Calculated properties

Task: estimate the DFT (r2SCAN) result for CaLa2ZrO6 [#146] (T = 300 K).
Answer: κ_lat (a axis) 4.9 W m-1 K-1, lattice thermal conductivity κl in the b direction 4.9 W m-1 K-1 and κL,c 4.3 W m-1 K-1

Q: What does DFT (r2SCAN) give for α-Bi2Mo3O12 (T = 300 K)?
A: The lattice thermal conductivity is 0.79 W m-1 K-1, the κ_lat without phonon-isotope scattering is 0.79 W m-1 K-1, the phonon thermal conductivity κph in grains of size 100 nm is 0.76 W m-1 K-1, the lattice contribution to the thermal diffusivity is 0.35 mm²/s, the constant-volume heat capacity is 2.22 MJ/(m³ K) and the heat-capacity-weighted anharmonic phonon linewidth as a percentage of frequency is 5.8.

Q: What does DFT (r2SCAN) give for Zn2AlCr3S8 [R-3m] (at 300 K)?
A: The lattice thermal conductivity is 19 W m-1 K-1, the κ_lat without phonon-isotope scattering is 19 W m-1 K-1, the phonon thermal conductivity κph in grains of size 100 nm is 7.4 W m-1 K-1, the lattice contribution to the thermal diffusivity is 9.1 mm²/s, the constant-volume heat capacity is 2.03 MJ/(m³ K) and the heat-capacity-weighted anharmonic phonon linewidth as a percentage of frequency is 0.72.

Q: What does DFT (r2SCAN) give for La3CrWO6S3 [#176] (T = 600 K)?
A: The lattice thermal conductivity is 1.9 W m-1 K-1, the κ_lat without phonon-isotope scattering is 1.9 W m-1 K-1, the phonon thermal conductivity κph in grains of size 100 nm is 1.6 W m-1 K-1, the lattice contribution to the thermal diffusivity is 0.74 mm²/s, the constant-volume heat capacity is 2.56 MJ/(m³ K) and the heat-capacity-weighted anharmonic phonon linewidth as a percentage of frequency is 4.1.

Task: estimate the DFT (r2SCAN) result for Dy3S2Cl5 [Pnma] (at 300 K).
Answer: κ_lat (a axis) 1.3 W m-1 K-1, lattice thermal conductivity κl in the b direction 0.66 W m-1 K-1 and κL,c 0.99 W m-1 K-1

Task: estimate the DFT (r2SCAN) result for Li4P2O7 [#2] (T = 300 K).
Answer: lattice thermal conductivity 5.7 W m-1 K-1, κ_lat without phonon-isotope scattering 5.7 W m-1 K-1, phonon thermal conductivity κph in grains of size 100 nm 3.6 W m-1 K-1, lattice contribution to the thermal diffusivity 2.3 mm²/s, constant-volume heat capacity 2.44 MJ/(m³ K) and heat-capacity-weighted anharmonic phonon linewidth as a percentage of frequency 2.8

Experiment gives RuGa3 (P42/mnm) a thermal conductivity of 7 W/(m K) (300 K, less the electrons' part, lattice part).
Q: What does DFT (r2SCAN) give for RuGa3 [#136] (T = 300 K)?
A: The lattice thermal conductivity is 5.9 W m-1 K-1, the κ_lat without phonon-isotope scattering is 6.0 W m-1 K-1, the phonon thermal conductivity κph in grains of size 100 nm is 3.6 W m-1 K-1, the lattice contribution to the thermal diffusivity is 2.6 mm²/s, the constant-volume heat capacity is 2.21 MJ/(m³ K) and the heat-capacity-weighted anharmonic phonon linewidth as a percentage of frequency is 1.2.

Task: estimate the r²SCAN+rVV10 result for Zn2SiTe4 [#121] (T = 300 K).
Answer: κ_lat (a axis) 4.7 W m-1 K-1, lattice thermal conductivity κl in the b direction 4.7 W m-1 K-1 and κL,c 6.8 W m-1 K-1

Q: What does r²SCAN+rVV10 give for YPS4 [P-1] (at 300 K)?
A: The κ_lat (a axis) is 3.4 W m-1 K-1, the lattice thermal conductivity κl in the b direction is 2.6 W m-1 K-1 and the κL,c is 0.88 W m-1 K-1.

Task: estimate the DFT (r2SCAN) result for Mg2OSe [Pmmn] (at 600 K).
Answer: lattice thermal conductivity 3.9 W m-1 K-1, κ_lat without phonon-isotope scattering 4.0 W m-1 K-1, phonon thermal conductivity κph in grains of size 100 nm 3.2 W m-1 K-1, lattice contribution to the thermal diffusivity 1.5 mm²/s, constant-volume heat capacity 2.62 MJ/(m³ K) and heat-capacity-weighted anharmonic phonon linewidth as a percentage of frequency 4.7

Task: estimate the r²SCAN+rVV10 result for InSbS4 [#10] (T = 600 K).
Answer: κ_lat (a axis) 4.8 W m-1 K-1, lattice thermal conductivity κl in the b direction 5.4 W m-1 K-1 and κL,c 0.93 W m-1 K-1

Q: What does DFT (r2SCAN) give for Y3ScO6 [#206] (T = 600 K)?
A: The lattice thermal conductivity is 4.5 W m-1 K-1, the κ_lat without phonon-isotope scattering is 4.5 W m-1 K-1, the phonon thermal conductivity κph in grains of size 100 nm is 3.4 W m-1 K-1, the lattice contribution to the thermal diffusivity is 1.6 mm²/s, the constant-volume heat capacity is 2.76 MJ/(m³ K) and the heat-capacity-weighted anharmonic phonon linewidth as a percentage of frequency is 4.0.

Q: What does DFT (r2SCAN) give for CaRh2O4 [#62] (T = 600 K)?
A: The lattice thermal conductivity is 6.2 W m-1 K-1, the κ_lat without phonon-isotope scattering is 6.3 W m-1 K-1, the phonon thermal conductivity κph in grains of size 100 nm is 4.9 W m-1 K-1, the lattice contribution to the thermal diffusivity is 1.8 mm²/s, the constant-volume heat capacity is 3.54 MJ/(m³ K) and the heat-capacity-weighted anharmonic phonon linewidth as a percentage of frequency is 3.8.

Q: What does DFT (r2SCAN) give for Cr3C2 [#62] (T = 600 K) (remark: metallic, and in good metals electrons carry most of the heat; the lattice part leaves out scattering by electrons, so may be too high)?
A: The κ_lat (a axis) is 5.6 W m-1 K-1, the lattice thermal conductivity κl in the b direction is 12 W m-1 K-1 and the κL,c is 5.2 W m-1 K-1.

Q: What does DFT (r2SCAN) give for Mg2SeS [#166] (T = 300 K)?
A: The lattice thermal conductivity is 5.5 W m-1 K-1, the κ_lat without phonon-isotope scattering is 5.7 W m-1 K-1, the phonon thermal conductivity κph in grains of size 100 nm is 4.1 W m-1 K-1, the lattice contribution to the thermal diffusivity is 2.8 mm²/s, the constant-volume heat capacity is 2.01 MJ/(m³ K) and the heat-capacity-weighted anharmonic phonon linewidth as a percentage of frequency is 2.2.

Q: What does DFT (r2SCAN) give for AgGe2As3 [#9] (T = 600 K) (remark: metallic, and in good metals electrons carry most of the heat; the lattice part leaves out scattering by electrons, so may be too high)?
A: The lattice thermal conductivity is 1.9 W m-1 K-1, the κ_lat without phonon-isotope scattering is 1.9 W m-1 K-1, the phonon thermal conductivity κph in grains of size 100 nm is 1.2 W m-1 K-1, the lattice contribution to the thermal diffusivity is 1.1 mm²/s, the constant-volume heat capacity is 1.71 MJ/(m³ K) and the heat-capacity-weighted anharmonic phonon linewidth as a percentage of frequency is 3.8.

Q: What does DFT (r2SCAN) give for MgGeP2 [I-42d] (at 300 K)?
A: The lattice thermal conductivity is 24 W m-1 K-1, the κ_lat without phonon-isotope scattering is 25 W m-1 K-1, the phonon thermal conductivity κph in grains of size 100 nm is 9.7 W m-1 K-1, the lattice contribution to the thermal diffusivity is 14 mm²/s, the constant-volume heat capacity is 1.63 MJ/(m³ K) and the heat-capacity-weighted anharmonic phonon linewidth as a percentage of frequency is 0.67.

Q: What does r²SCAN+U give for MnFe3O5 [Cmcm] (at 600 K)?
A: The κ_lat (a axis) is 3.6 W m-1 K-1, the lattice thermal conductivity κl in the b direction is 2.5 W m-1 K-1 and the κL,c is 2.2 W m-1 K-1.

Task: estimate the r²SCAN+U result for MnPtF6 [#148] (T = 600 K).
Answer: κ_lat (a axis) 2.7 W m-1 K-1, lattice thermal conductivity κl in the b direction 2.7 W m-1 K-1 and κL,c 3.9 W m-1 K-1

Task: estimate the r²SCAN+rVV10 result for La2TeS2 [#164] (T = 600 K).
Answer: κ_lat (a axis) 2.2 W m-1 K-1, lattice thermal conductivity κl in the b direction 2.2 W m-1 K-1 and κL,c 2.5 W m-1 K-1

Task: estimate the DFT (r2SCAN) result for CdGeO3 ilmenite (T = 600 K).
Answer: lattice thermal conductivity 4.3 W m-1 K-1, κ_lat without phonon-isotope scattering 4.3 W m-1 K-1, phonon thermal conductivity κph in grains of size 100 nm 3.2 W m-1 K-1, lattice contribution to the thermal diffusivity 1.3 mm²/s, constant-volume heat capacity 3.38 MJ/(m³ K) and heat-capacity-weighted anharmonic phonon linewidth as a percentage of frequency 4.0

Task: estimate the DFT (r2SCAN) result for HoMoO4Cl [#12] (T = 300 K).
Answer: lattice thermal conductivity 1.9 W m-1 K-1, κ_lat without phonon-isotope scattering 2.0 W m-1 K-1, phonon thermal conductivity κph in grains of size 100 nm 1.7 W m-1 K-1, lattice contribution to the thermal diffusivity 1.0 mm²/s, constant-volume heat capacity 1.92 MJ/(m³ K) and heat-capacity-weighted anharmonic phonon linewidth as a percentage of frequency 4.6

Q: What does DFT (r2SCAN) give for arsenopyrite-type FeAsTe (T = 600 K)?
A: The κ_lat (a axis) is 8.3 W m-1 K-1, the lattice thermal conductivity κl in the b direction is 8.8 W m-1 K-1 and the κL,c is 9.2 W m-1 K-1.

Experimentally, YVO4 (I41/amd) has a thermal conductivity of 8.9 W/(m K) (in the basal plane, 295 K, quasi-one-dimensional flash method).
Task: estimate the DFT (r2SCAN) result for scheelite-type YVO4 [#88] (T = 300 K).
Answer: lattice thermal conductivity 7.2 W m-1 K-1, κ_lat without phonon-isotope scattering 7.3 W m-1 K-1, phonon thermal conductivity κph in grains of size 100 nm 5.5 W m-1 K-1, lattice contribution to the thermal diffusivity 2.8 mm²/s, constant-volume heat capacity 2.60 MJ/(m³ K) and heat-capacity-weighted anharmonic phonon linewidth as a percentage of frequency 1.6

Task: estimate the r²SCAN+rVV10 result for Ba2HOAt [#12] (T = 300 K).
Answer: κ_lat (a axis) 1.0 W m-1 K-1, lattice thermal conductivity κl in the b direction 2.2 W m-1 K-1 and κL,c 0.96 W m-1 K-1

Task: estimate the DFT (r2SCAN) result for Mn3B4 [Immm] (at 600 K) (remark: metallic, and in good metals electrons carry most of the heat; by PBEsol, their part is 22 W/(m K) at 300 K; the lattice part leaves out scattering by electrons, so may be too high).
Answer: κ_lat (a axis) 29 W m-1 K-1, lattice thermal conductivity κl in the b direction 23 W m-1 K-1 and κL,c 20 W m-1 K-1

Task: estimate the r²SCAN+U result for GaCrO3 [#15] (T = 600 K).
Answer: κ_lat (a axis) 9.8 W m-1 K-1, lattice thermal conductivity κl in the b direction 12 W m-1 K-1 and κL,c 16 W m-1 K-1

Task: estimate the r²SCAN+rVV10 result for MnSbSe4 [#12] (T = 300 K) (remark: metallic, and in good metals electrons carry most of the heat; the lattice part leaves out scattering by electrons, so may be too high).
Answer: lattice thermal conductivity 7.2 W m-1 K-1, κ_lat without phonon-isotope scattering 7.3 W m-1 K-1, phonon thermal conductivity κph in grains of size 100 nm 4.5 W m-1 K-1, lattice contribution to the thermal diffusivity 4.3 mm²/s, constant-volume heat capacity 1.65 MJ/(m³ K) and heat-capacity-weighted anharmonic phonon linewidth as a percentage of frequency 1.0

Task: estimate the DFT (r2SCAN) result for 4H-AlN (T = 600 K).
Answer: κ_lat (a axis) 100 W m-1 K-1, lattice thermal conductivity κl in the b direction 100 W m-1 K-1 and κL,c 79 W m-1 K-1

Task: estimate the DFT (r2SCAN) result for SrPO3F [#14] (T = 300 K).
Answer: lattice thermal conductivity 1.9 W m-1 K-1, κ_lat without phonon-isotope scattering 1.9 W m-1 K-1, phonon thermal conductivity κph in grains of size 100 nm 1.7 W m-1 K-1, lattice contribution to the thermal diffusivity 0.91 mm²/s, constant-volume heat capacity 2.14 MJ/(m³ K) and heat-capacity-weighted anharmonic phonon linewidth as a percentage of frequency 2.5

Task: estimate the r²SCAN+rVV10 result for Rb2Th2S5 [#64] (T = 600 K).
Answer: lattice thermal conductivity 0.92 W m-1 K-1, κ_lat without phonon-isotope scattering 0.92 W m-1 K-1, phonon thermal conductivity κph in grains of size 100 nm 0.80 W m-1 K-1, lattice contribution to the thermal diffusivity 0.62 mm²/s, constant-volume heat capacity 1.49 MJ/(m³ K) and heat-capacity-weighted anharmonic phonon linewidth as a percentage of frequency 7.6

Q: What does DFT (r2SCAN) give for ZrSe2 [#11] (T = 600 K)?
A: The lattice thermal conductivity is 2.6 W m-1 K-1, the κ_lat without phonon-isotope scattering is 2.7 W m-1 K-1, the phonon thermal conductivity κph in grains of size 100 nm is 2.0 W m-1 K-1, the lattice contribution to the thermal diffusivity is 1.5 mm²/s, the constant-volume heat capacity is 1.73 MJ/(m³ K) and the heat-capacity-weighted anharmonic phonon linewidth as a percentage of frequency is 2.7.